DFT results

At the MACE-MPA-0 (machine-learned potential) level, SrInClBr2 [P21/m] (-2.4% biaxial strain in the (001) plane) shows a V/N of 36.2 A^3/atom. According to LDA, zinc-blende ZnO has a V/N of 11.3 A^3/atom. In the lab, ZnO (P63mc) shows a volume of 11.90 Å³/atom (293 K, diffraction). At the r2SCAN+D3(BJ) level, PtSSe3Ti [No. 6] ((100) plane strained biaxially by -0.75%) shows a V/N of 20.8 A^3/atom. At the HSE06 level, Ga5IrZr3 [No. 189] shows a V/N of 17.3 A^3/atom. At the r²SCAN level, CuHf2Ru [No. 123] shows a V/N of 16.8 A^3/atom. According to MS0, RuTa2 [No. 139] has a V/N of 16.2 A^3/atom. At the r²SCAN level, Al3AsBP3 [No. 25] ((001) plane strained biaxially by +1.5%) shows a V/N of 19.0 A^3/atom. At the PBEsol level, Mg2Ni3W [No. 123] shows a V/N of 13.3 A^3/atom. At the PET-MAD-S 1.6 (machine-learned potential) level, MgCN2 [P63/mmc] shows a V/N of 10.9 A^3/atom. At the r²SCAN level, Al2As4GaIn3P2 [No. 1] shows a V/N of 24.6 A^3/atom. At the PET-OMat-S+D3(BJ) (machine-learned potential) level, CsMgP [No. 129] shows a V/N of 28.1 A^3/atom. According to PET-OMat-S+D3(BJ) (machine-learned potential), Cl2GaI [No. 12] (external pressure of 3 GPa) has a V/N of 27.8 A^3/atom.